Simulation summary

| Formula | Space group | Case | Theory | Remark | Result | measured |
|---|---|---|---|---|---|---|
| Al3NO3 | #166 | +1% [0001] uniaxial strain | PBEsol | - | mean transverse strain -0.166 % | - |
| Cd2SSe | #115 | +2% [100] uniaxial strain | PET-OMat-S (machine-learned potential) | - | volume 28.1 Å³ per atom | - |
| 4H-tin disulfide | - | - | PBE | doubtful: it includes the strain energy of another functional's geometry | formation energy -0.31 eV per atom | SnS2 (P-3m1): formation enthalpy = -153 kJ/mol, or -0.529 eV per atom |
| LaSbN2I2 | #25 | under an applied pressure of 2 GPa | PBE+D3(BJ) | doubtful | density of states within about 0.2 eV of the Fermi level 0.246 states/eV per atom | - |
| Bi2Te2S | #160 | - | RPBE+D3 | - | formation energy -0.28 eV per atom | - |
| orthorhombic magnesium germanium nitride | #33 | - | vdW-DF-cx | - | volume 12.2 Å³ per atom | - |
| CdZnBr4 | - | sheet | HSE06 | - | ionization energy 7.86 eV | - |
| TaMoN2 | #187 | - | PBE | - | density of states within about 0.2 eV of the Fermi level 0.451 states/eV per atom; mean Fermi velocity 4.800 10⁵ m/s | - |
| GeSiO4 | #65 | -2% [001] uniaxial strain | GW (G0W0@PBE) | - | calculated band gap 5.63 eV | - |
| HfZrN | #65 | - | vdW-DF-cx | - | volume 15.6 Å³ per atom | - |
| Y3Mn8Pb4 | P63mc | - | PBE | - | formation energy 0.08 eV per atom | - |
| AgCrSSe | #160 | - | LDA+U | - | largest spin moment on one atom 3.227 μB | - |